PBE+U gives Mn7SbO12 (Cm) a maximum spin magnetic moment on a single atom of 4.040 μB.
PBEsol+U gives Sr2Mn2O5 (Pbam) (AFM stacking of FM (100) layers) a maximum spin magnetic moment on a single atom of 3.587 μB and an energy relative to the FM-initialized state of 40.60 meV per Mn atom. As measured, Sr2Mn2O5 (Pbam) has an ordered moment of 3.44 μB (for Mn, at 20 K, by neutron diffraction, on a powder).